formula	symmetry	theory	bulk modulus K [GPa]	lab value
Mg2Ni	I4/mcm	MACE-MPA-0 (machine-learned potential)	59	-
MgAl	P-6m2	MEAM (force field)	50	-
Li2Ag4O3	P-3m1	SevenNet-0 (machine-learned potential)	32	-
GaBP2	P3m1	PET-MAD-S 1.6 (machine-learned potential)	112	-
ordered Sn0.25Ge0.125Si0.625	Cmm2	PET-OMat-S (machine-learned potential)	66	-
WC-type vanadium mononitride	P-6m2	DFT (PBEsol)	363	VN (Fm-3m): bulk modulus 267.7 GPa (film, from elastic constants measured by line-focus acoustic microscopy)
anti-Ruddlesden–Popper Ca4As2O	-	DFT (PBEsol)	61	-
Ca2ZrTiO6	P4/mmm	DFT (PBEsol)	176	-
Mg2CdZn2O5	R3m	SevenNet-0+D3(BJ) (machine-learned potential)	119	-
Pt5NiGe3Si	Amm2	MACE-MPA-0 (machine-learned potential)	169	-
Ba2ZrSnO6	Fm-3m	DFT (PBEsol)	159	-
ZrAlC2	P4/mmm	DFT (PBE)	193	-
Co3NiCu3Ag	P-6m2	PET-OMat-S (machine-learned potential)	153	-
TiSiC2	P63mc	DFT (PBE)	180	-
Cs2RbGaF6	Fm-3m	DFT (PBE)	33	-
FePtPd6	Cmcm	PET-OMat-S (machine-learned potential)	131	-